Simulation summary

Crystal  Space group  System  Theory  Remark  Result  measured
Fe1 Mn1 Mo1 Zn1  F-43m  -  PBEsol+SOC  -  net magnetic moment 0.22 μB/atom  -
Cu1 Fe2 Se4  C2/m  -  PBEsol+DMFT  -  largest lasting moment of a d shell in the paramagnet 0.746 μB; largest instantaneous moment of a d shell 1.856 μB; mass enhancement of the quasiparticles 1.767  -
Bi1 Cr1 I6  C2  -  rVV10  -  mean electron effective mass 1.32 m_e  -
Ba1 Cl6 Pd1  R-3m  -  HLE17  -  hole mass (harmonic mean over directions) 1.866 m_e  -
mu-Mo6Co7  -  -  EAM (force field)  -  volume 13.6 Å³/atom  volume 12.90 Å³/atom (diffraction)
Ag1 In2 Mn1 Te4  I-42m  biaxially strained by +3% in the (001) plane  r2SCAN  -  net magnetic moment 0.53 μB/atom  -
Mn2 Sn2 Tm1  I4/mmm  lattice fixed to that of TmMn2Ge2  SCAN+rVV10  -  density of states within about 0.2 eV of the Fermi level 0.821 states/eV per atom; spin polarisation near the Fermi level -65.74 %; largest spin moment on one atom 2.317 μB  -
chromium gallium carbide MAX phase  -  -3% biaxial strain in (0001), no Poisson relaxation  LDA  -  calculated band gap 0.00 eV  unstrained Cr2GaC (Cr2AlC type, P63/mmc): band gap 0 eV (a metal, no gap)
Hf1 Ir8 Mg3  P3m1  -  PBEsol  -  formation energy -0.37 eV/atom  -
Ag1 Ru1  P4/mmm  -  PET-OMat-S (machine-learned potential)  -  formation energy 0.66 eV/atom  -
LaFeO3  P4/mbm  -  PBEsol+U  -  net magnetic moment 1.00 μB/atom  LaFeO3 (orthorhombic perovskite, Pnma): saturation moment per atom 0.0088 μB (single crystal, in a saturating field, weak ferromagnetic moment of canted antiferromagnet, bulk)
LiNbO3-type MgTiO3  R3c  -  HSE06  -  volume 10.1 Å³/atom  MgTiO3 (R-3): volume 10.25 Å³/atom (diffraction)
Ir1 Ni1 Zn6  Pmm2  -  r2SCAN  -  bulk modulus 144 GPa  -
Cr1 In1 Pt2  P4/mmm  -  PBEsol  -  net magnetic moment 0.00 μB/atom  -
C15 CaPt2  -  lattice fixed to that of CaRh2  r2SCAN  without LO-TO splitting  highest zone-center phonon frequency 254 cm-1  -
At1 Br2 I1  Cmc21  P = 4 GPa  HSE06+D3(BJ)  doubtful: this method may have relaxed the cell to another structure than the given one  calculated smallest direct gap 1.633 eV; hole mass (harmonic mean over directions) 1.187 m_e  -